## β-ruthenium tetraphosphide (P$\bar{1}$)
r²SCAN results
average volume per atom: 15.6 Å³ per atom
observed: volume = 15.44 Å³/atom (diffraction)